molybdenum mononitride (space group No. 194), at a pressure of 4.5 GPa / DFT-PBEsol / resistivity at 300 K: 13.8 μΩ cm
NiPd₃In₈ (space group No. 221) / DFT (LDA) (remark: doubtful) / density of states within about 0.4 eV of the Fermi level: 0.347 states/eV per atom
zinc-blende gallium monophosphide (space group No. 216) / AFQMC / cohesive energy: 3.759 eV/atom [measured: cohesive energy 3.56 eV per atom]
Cd4MgSe2Te3 (space group Imm2) / PET-OMat-S (machine-learned potential) (remark: without LO-TO splitting) / highest zone-center phonon frequency: 270 cm⁻¹
Mg₂HfO₄ (space group No. 12) / DFT (r2SCAN) / shortest distance from Mg to its first shell of neighbours: 1.956 Å / longest distance from Mg to its first shell of neighbours: 2.022 Å
KNaAsH (space group No. 156) / DFT-PBEsol / elastic Debye temperature: 221.9 K
AlBN₂ (space group No. 6), at a pressure of 2.5 GPa / TASK / theoretical smallest direct gap: 4.388 eV
CsLiMnTe2 (space group I-4m2), -1.6% biaxial strain in the (001) plane / LAK (remark: not the ground state) / net magnetic moment: 1.00 μB per atom
SrLa₂TiO₆ (space group No. 148) / r2SCANh / theoretical smallest direct gap: 4.674 eV
YZn₂GaAl (space group No. 44) / DFT-PBEsol / formation energy: -0.46 eV per atom
BaPtZn (space group No. 194) / hybrid DFT (HSE06) / theoretical band gap: 0.00 eV
sulvanite copper niobium sulfide (space group No. 215) / DFT-PBEsol / lowest optical phonon at the zone centre (negative if imaginary): 90.72 cm⁻¹ / mean lattice thermal conductivity at 300 K: 5.483 W/(m K) / mean lattice thermal conductivity at 300 K with a single isotope of each element: 5.544 W/(m K) [measured: thermal conductivity 2.71 W/(m K) (polycrystal, 323 K, laser flash)]
Hf5Al (space group Cmmm) / PET-MAD-S 1.6 (machine-learned potential) / shear modulus (Hill average): 45.49 GPa / Young's modulus (Hill average): 117.3 GPa / Poisson's ratio (Hill average): 0.290 / longitudinal speed of sound in a polycrystal: 3.560 km/s / transverse speed of sound in a polycrystal: 1.937 km/s / elastic Debye temperature: 233.2 K
CuSnBiTe (space group No. 160) / DFT-PBEsol / density of states within about 0.2 eV of the Fermi level: 0.148 states/eV per atom / shear modulus (Hill average): 16.90 GPa / Young's modulus (Hill average): 45.25 GPa / elastic constant C11: 76.69 GPa / elastic constant C12: 36.85 GPa / elastic constant C13: 27.77 GPa
Ba₄GeP (space group No. 123), sheared by +1.8% between the [110] and [001] axes / HISS / density of states within about 0.2 eV of the Fermi level: 0.544 states/eV per atom / energy relative to the unstrained cell: 0.350 meV/atom / shear stress: 0.155 GPa
β′-molybdic anhydride, sheared by +6.75% between the [010] and [001] axes / AM05 / theoretical smallest direct gap: 1.720 eV [measured: MoO3 (orthorhombic alpha-MoO3, Pnma): smallest direct gap 3.2 eV (nanostructure, diffuse reflectance spectroscopy)]
In₂Al₅P₃Sb₄ (space group No. 160) / hybrid DFT (HSE06) / formation energy: -0.32 eV per atom
HP1-SiS2 (space group P21/c), at 2 GPa / r2SCAN+D3(BJ) (remark: without LO-TO splitting) / highest zone-center phonon frequency: 611 cm⁻¹ [measured: SiS2 (bulk chain structure of edge-sharing tetrahedra, Ibam) at ambient pressure: highest zone-centre phonon 630 cm⁻¹ (Raman)]
InAlS3 (space group R3c) / DFT (r2SCAN) / mean electron effective mass: 0.17 electron masses
WTi₃N₄ (space group No. 156) / DFT-PBEsol (remark: without LO-TO splitting) / highest zone-center phonon frequency: 708 cm⁻¹
ordered Cd₀.₇₅Hg₀.₂₅S₀.₂₅Te₀.₇₅ (space group No. 156), uniaxial strain ε = -0.5% along [112̄0] / Stillinger-Weber (force field) / volume: 31.4 Å³ per atom
ZnMoPt₆ (space group No. 123) / DFT-PBEsol / lowest optical phonon at the zone centre (negative if imaginary): 91.92 cm⁻¹ / resistivity from phonons at 300 K (in the basal plane): 21.66 μΩ cm / resistivity from phonons at 300 K (along c): 54.41 μΩ cm / electron-phonon coupling constant λ: 0.273 / electrons' mean free path at 300 K: 6.237 nm
La2Ni (space group I4/mcm) / DFT (r2SCAN) / volume: 27.0 Å³ per atom
Fe₂Cu₃ (space group No. 139) / MACE-MPA-0 (machine-learned potential) / shear modulus (Hill average): 52.88 GPa / Young's modulus (Hill average): 141.0 GPa / elastic constant C11: 246.0 GPa / elastic constant C12: 61.81 GPa / elastic constant C13: 114.0 GPa / elastic constant C33: 195.0 GPa
ordered In₀.₅Ga₀.₅S₀.₅Te₀.₅ (space group No. 156) / SCAN / theoretical band gap: 0.29 eV
CsIn₃Br₄ (space group No. 65) / MACE-MPA-0 (machine-learned potential) / lowest optical phonon at the zone centre (negative if imaginary): -48.15 cm⁻¹
CsN3 (space group P4/mmm) / DFT (r2SCAN) (remark: doubtful) / hole mass (harmonic mean over directions): 2.290 m_e
K₄ZnSb₂ (space group No. 166) / PET-OMAD-S+D3(BJ) (machine-learned potential) / formation energy: -0.38 eV per atom
HfCuSi2 (space group P4/nmm), -2.4% biaxial strain in the (001) plane / optB88-vdW / density of states within about 0.2 eV of the Fermi level: 0.351 states/eV per atom
Mo₆AlSi (space group No. 200) / PET-MAD-S 1.6 (machine-learned potential) / formation energy: -0.29 eV per atom
K₂HgBr₂Cl₂ (space group No. 12) / DD-r2SCANH / theoretical band gap: 4.80 eV
ordered GaP₀.₈As₀.₂ (space group No. 82) / GFN1-xTB (tight binding) / elastic constant C44: 46.78 GPa / Poisson's ratio (Hill average): 0.266 / Vickers hardness (empirical estimate): 5.574 GPa / longitudinal speed of sound in a polycrystal: 5.388 km/s / transverse speed of sound in a polycrystal: 3.040 km/s / elastic Debye temperature: 355.3 K